Calculated properties

LDA gives MnFe₂ (001) (Fmmm, orthorhombic) (6.0 Å thick film) an electronic density of states near the Fermi level (within about 0.2 eV) of 1.496 states/eV per atom, a spin polarization near the Fermi level of 17.50 % and a maximum atom-resolved spin moment of 2.115 μB.
PBEsol gives Ag₅CuAu (P2/m, monoclinic) a formation enthalpy of 0.00 eV atom⁻¹.
Measurements on In2O3 (Ia-3) find a band gap of 2.7 eV. GW (G0W0 from r2SCAN) gives bixbyite indium sesquioxide a computed max. energy gap near EF of 2.309 eV and a computed occupied-unoccupied gap of 2.309 eV.
MS1 gives cerium at the titanium position (Ce_Ti) in 1T-titanium(IV) sulfide (1 out of 9) (remark: doubtful: it includes the strain energy of another functional's geometry) a substitutional energy of -0.35 eV.
r2SCAN+D3(BJ) predicts that a nanosheet of WMo₃Se₄Te₄ (Cm, monoclinic) (number of layers: 1) (remark: doubtful) has an electron affinity χ of 4.28 eV.
LDA gives the (010) surface of Hg3SeTe2 (Imm2) (13.6 Å film) (remark: doubtful: it includes the strain energy of another functional's geometry) a specific surface energy of 0.31 J/m^2.
PET-OMAD-S (machine-learned potential) predicts that Ag substituting for Au in Au3In4 (I-43d) (1 in 12) has a substitutional energy of 0.47 eV.
LDA gives Ir₂Ni₃ (10-11) (R-3m, rhombohedral) (9.1 Å thick film) (remark: doubtful: it includes the strain energy of another functional's geometry) a specific surface energy of 3.37 J/m^2.
optPBE-vdW gives LaCo₃Rh₂ (Cmmm, orthorhombic) an electronic density of states near the Fermi level (within about 0.4 eV) of 1.579 states/eV per atom, a spin polarization near the Fermi level of -44.58 % and a maximum atom-resolved spin moment of 1.514 μB.
PBEsol predicts that AgAuAl₂O₄ (P-6m2, hexagonal) has a bulk modulus B0 of 182 GPa.
PBEsol gives BeCdSe2 (Pmc21) an electron effective mass of 0.15 m₀.
r²SCAN predicts that a neutral Bi vacancy (site 1 of 3) in Y4SbBi3 (P2/c) (32-atom cell, from the pure elements) has an E_f of 3.17 eV.
HSE06 predicts that selenium at the tellurium position (Se_Te) (next to 1 Ac, 3 Na and 2 Sb) in Na₂AcSbTe₄ (P2/m, monoclinic) (1 out of 16) (remark: doubtful: it includes the strain energy of another functional's geometry) has a substitutional energy of -0.30 eV.
r²SCAN gives aluminum at the germanium position (Al_Ge) in TiGeSi₂O₈ (Pm, monoclinic) (1 out of 4) a computed max. energy gap near EF of 1.873 eV and a computed occupied-unoccupied gap of 0.000 eV.
PBEsol predicts that lutetium at the yttrium position (Lu_Y) in YTaN₂ (R-3m, rhombohedral) (1 out of 7) has a substitutional energy of -0.06 eV.
HSE06 gives MgPt₂Ga (P6₃/mmc, hexagonal) a computed electronic band gap of 0.00 eV.
PBEsol gives LaRuPdSi₂ (100) (I-4m2, tetragonal) (10.3 Å thick film) a work function φ of 3.96 eV.
HISS gives magnesium at the germanium position (Mg_Ge) in WGe₂ (tungsten digermanide) (I4/mmm, tetragonal) (1 out of 18) an electronic density of states near the Fermi level (within about 0.4 eV) of 0.227 states/eV per atom.
HSE06 predicts that a neutral magnesium vacancy (V_Mg) (next to 4 Te) in Mg₂Zn₂STe₃ (Pm, monoclinic) (32 atoms per supercell) has a computed max. energy gap near EF of 1.516 eV, a computed occupied-unoccupied gap of 0.000 eV, a net spin magnetisation per cell of 2 μB and a maximum atom-resolved spin moment of 0.260 μB.
r2SCAN+rVV10 gives K₂NaFeO₃ (Cmme, orthorhombic) a maximum atom-resolved spin moment of 3.649 μB.
evGW@r2SCAN predicts that a neutral sulfur vacancy (V_S) in Cd₃ZnSSe₃ (Pm, monoclinic) (32 atoms per supercell) has a computed max. energy gap near EF of 2.365 eV and a computed occupied-unoccupied gap of 2.365 eV.
MS1 gives Ge substituting for Al in LiAlSi2O6 (C222) (1 in 4) a net spin magnetisation per cell of 1 μB and a maximum atom-resolved spin moment of 0.315 μB.
r2SCANh predicts that a neutral molybdenum-on-tellurium antisite defect (Mo_Te) (site 2 of 6) in WMo₃S₂Te₆ (Cm, monoclinic) (24 atoms per supercell) has a computed occupied-unoccupied gap of 0.061 eV.
HSE06 predicts that ZrNi2Si2 (I4/mmm) has an electronic density of states near the Fermi level (within about 0.4 eV) of 0.397 states/eV per atom.
HISS gives the (11-20) surface of SrCaCu2P2 (P-3m1) (6.0 Å film) (remark: doubtful: this k-mesh is coarse for a metal) an IP of 4.36 eV.
PET-OMat-S (machine-learned potential) predicts that a neutral palladium-on-tungsten antisite defect (Pd_W) in WPd₂ (I4/mmm, tetragonal) (27-site supercell, μ_Pd at the Pd-rich limit) has an E_f of -0.42 eV.
As measured, Cu3PS4 (Pmn21) has a volume of 17.52 Å³/atom (diffraction). PBEsol predicts that Cu₃PS₄ (copper(I) tetrathiophosphate) (P-43m, cubic) has an average volume per atom of 16.9 Å3/atom.
r²SCAN predicts that FePdNi (100) (I4mm, tetragonal) (5.2 Å thick film) has a work function φ of 4.43 eV.
r²SCAN gives TaAgPt₃ (Cm, monoclinic) a bulk modulus B0 of 229 GPa.
r2SCAN+rVV10 predicts that PdSeICl (P-1, triclinic) has an average volume per atom of 26.8 Å3/atom.
r²SCAN gives a neutral cadmium interstitial (Cdᵢ) in ilmenite-type cadmium metastannate (40-atom supercell, referenced to the pure elements) (remark: doubtful: the cell, or its vacuum, may be too small for this result) an E_f of 3.12 eV.
r2SCAN+rVV10 predicts that Ni₂CuAl₄ (11-20) (R3m, rhombohedral) (6.9 Å thick film) has an electronic density of states near the Fermi level (within about 0.2 eV) of 0.527 states/eV per atom.